1. MgLi2SiSeS3 (Cm): PBEsol ε(0) 7.1
2. Hf2Ti2VN5 (No. 166), neutral Hf_Ti defect, 40-atom cell, from the pure elements: PET-MAD-S 1.6 (machine-learned potential) energy of formation 0.09 eV
3. Sc3TaPt12 (No. 123), neutral O_i defect, 32-atom cell: r2SCAN greatest distance moved by any host atom 0.283 Å
4. Cu2HgSiS3Se (Cm), (010) surface, 11.6 Å film: PBEsol E_surf 0.52 J/m2
5. Ni2Se3 (No. 167), neutral V_Se defect, 30-atom cell: r2SCAN mean outward displacement of first-shell atoms from the defect site 0.084 Å, greatest distance moved by any host atom 0.147 Å
6. V4InC2Sb(11-20) (No. 187), 7.7 Å film: HSE06 (remark: doubtful: it includes the strain energy of another functional's geometry) E_surf 1.94 J/m2
7. Tl3TaS3Se (No. 160), In_Tl defect, 1 in 12: r2SCAN calculated largest eigenvalue gap in the neighborhood of the Fermi level 2.413 eV, calculated energy separation between the highest filled and lowest empty states 2.413 eV
8. MgHgTe2 (I-42d): N12 Debye characteristic temperature from elastic data 155.5 K
9. Cu2PbTe3 (No. 8): PBEsol a 7.479 Å, b-axis lattice constant 13.17 Å, unit-cell edge length c 4.310 Å, mass per unit volume 6.862 g/cm³, mean NN distance 2.603 Å, average bond length from Cu to its 4 closest atoms 2.537 Å
10. CsAgBr2, slab model of the (100) surface, about 10 Å thick: HSEsol E_vac − E_VBM 6.17 eV
11. Hf3Zr2Ge3 (No. 193): OFR2 electronic DOS in a window of about ±0.4 eV centered on the Fermi energy 0.507 states/eV per atom
12. Sc2InSe (No. 166), Sn_In defect, 1 in 7: PBEsol electronic DOS in a window of about ±0.4 eV centered on the Fermi energy 0.486 states/eV per atom
13. ZnP2(010) (No. 33), 7.6 Å film: PBEsol WF 5.11 eV
14. PdGeS2Te (No. 12): vdW-DF-cx formation energy per atom -0.36 eV atom⁻¹
15. SrCaTi2O6 (No. 121): N12 calculated largest eigenvalue gap in the neighborhood of the Fermi level 2.062 eV, calculated energy separation between the highest filled and lowest empty states 2.062 eV
16. GaP (P42/mnm), (001) surface, 7.7 Å film: HSE06 mean NN distance 2.311 Å, slab thickness d between the centres of the outermost atoms 6.143 Å, closest atom–atom distance 2.294 Å
17. MnRh2In (No. 123), under -1% of biaxial strain in the (001) plane: BEEF-vdW electronic DOS in a window of about ±0.4 eV centered on the Fermi energy 0.611 states/eV per atom, near-EF spin polarization 62.56 %, maximum atom-resolved spin moment 3.566 μ_B
18. Tl3Cd2I7(010) (No. 55), 7.4 Å film: LDA calculated min. direct gap 2.053 eV
19. CsLaSTe(11-20) (No. 160), 4.5 Å film: HISS calculated min. direct gap 3.484 eV
20. MgPd2As (No. 62), neutral Mg_As defect, 32-atom cell: HSE12 electronic DOS in a window of about ±0.4 eV centered on the Fermi energy 0.238 states/eV per atom
21. Au2Sb(11-20) (No. 194), 8.3 Å film: HSE06 (remark: doubtful: it includes the strain energy of another functional's geometry) E_surf 0.75 J/m2
22. Y2Se2Te (No. 71), Sb_Te defect, 1 in 7: r2SCAN a 4.252 Å, b-axis lattice constant 5.646 Å, unit-cell edge length c 13.43 Å, ⟨d⟩ from the doped site to its 4 NNs 3.107 Å, relative variation of the volume per atom 0.028 %
23. Ta (No. 229): MS0 mean atomic volume 17.5 Å³ per atom; vs expt.: volume 18.06 Å³/atom (diffraction)
24. ZrSn3S7Se (No. 6): r²SCAN+D3(BJ) formation energy per atom -0.85 eV atom⁻¹
25. SrIrCuZn (No. 160): HSE12s electronic DOS in a window of about ±0.4 eV centered on the Fermi energy 0.347 states/eV per atom
26. Ga3As2Sb(110) (No. 36), 12.1 Å film: HSE06 E_surf 0.50 J/m2
27. Nb5Mo (No. 123): PBEsol mean atomic volume 17.1 Å³ per atom
28. double perovskite Ca2FeReO6(010), 11.1 Å film: LDA (remark: doubtful) E_vac − E_VBM 4.41 eV
29. TiSn3S8 (No. 156), neutral V_S defect (site 1 of 8), 48-atom cell, from the pure elements: r²SCAN+D3(BJ) energy of formation 2.34 eV
30. Mn2ZnGa (No. 225): r2SCAN a 6.100 Å, mass per unit volume 7.168 g/cm³, mean NN distance 2.642 Å, closest atom–atom distance 2.642 Å
31. K4NiPdTe4 (No. 12): HSE12 harmonic average of the effective mass of holes over crystal directions 0.465 m_e
32. La4SbAs2Te (No. 10), neutral V_La defect (next to 3 As, 1 Sb and 2 Te), 32-atom cell, from the pure elements: r2SCAN energy of formation 3.94 eV